Compound  Space group  Case  Functional  Remark  Result  lab value
tetragonal Rb2GeF4Br2  I4/mmm  -  HSE  -  volume 26 Å³ per atom  -
tetragonal MgZn2O3  I4/mmm  under 6 GPa  r²SCAN  -  theoretical band gap 2.4 eV  MgZn2O3 (alloy, P63mc): band gap = 3.99 eV (film, optical transmission)
tetragonal ordered CdSe0.5Te0.5  P-4m2  uniaxial strain ∥ [001]: -1.5%  GGA-PBEsol  -  energy relative to the unstrained cell 0.527 meV/atom; uniaxial stress, positive in tension -0.348 GPa  -
In4P2AsSb  P3m1  -3% biaxial strain in the (0001) plane  GGA-PBEsol  -  lowest optical phonon at the zone centre (negative if imaginary) 25.86 cm⁻¹  -
Zn3S2Te  I-4m2  -  DFT-LDA  -  formation energy -0.7 eV per atom  -
trigonal CsTiO6Cl  P312  (0001) in-plane biaxial strain of -2.4%  DFT-LDA  -  volume 14 Å³ per atom  -
cubic tin disulfide  Pa-3  -  HSE  -  density 3.834 g/cm³; mean distance to the nearest neighbour 2.360 Å; lattice constant a 6.817 Å; mean distance from Sn to its 6 nearest neighbours 2.935 Å  SnS2 (hexagonal, P-3m1): density = 4.5 g/cm³
cubic SrMg4Sc  F-43m  -  WC  without LO-TO splitting  highest zone-center phonon 335 cm⁻¹  -
delafossite YCuO2  R-3m  uniaxial strain ∥ [11-20]: -1%  PET-MAD-S 1.6+D3(BJ) (machine-learned potential)  -  energy relative to the unstrained cell 0.725 meV/atom; uniaxial stress, positive in tension -1.537 GPa  -
cubic TiAl7  Fm-3m  -  vdW-DF-C09  -  density of states within about 0.2 eV of the Fermi level 0.659 states/eV per atom  -
GaO  Imm2  +1% uniaxial strain along [010], other dimensions held  vdW-DF3-opt1  -  energy relative to the unstrained cell 0.125 meV/atom; uniaxial stress, positive in tension 0.986 GPa  -
orthorhombic Nb5Al3  Cmmm  -  r²SCAN  -  lowest optical phonon at the zone centre (negative if imaginary) 146.2 cm⁻¹  -